{"formula": "Sc3InGa2N6", "sg": "#156", "xc": "PBEsol", "bulk modulus [GPa]": 152}
{"formula": "MgZn2O3", "sg": "#4", "case": "point defect O_i^0, 24-atom supercell, elemental reference states", "xc": "SCAN", "remark": "doubtful: it includes the strain energy of another functional's geometry", "defect formation energy [eV]": 1.5}
{"formula": "scheelite lanthanum niobate", "case": "point defect Vac_La^0, periodic cell with 24 atoms", "expt.": "undoped LaNbO4 (monoclinic fergusonite, C2/c): band gap 4.35 eV (powder, UV-vis diffuse reflectance)", "xc": "SCAN", "computed widest gap near the Fermi level [eV]": 3.553, "computed gap between filled and empty levels [eV]": 0.000}
{"formula": "CuAgIn2Se4", "sg": "#82", "xc": "r²SCAN+rVV10", "volume [Å³/atom]": 26}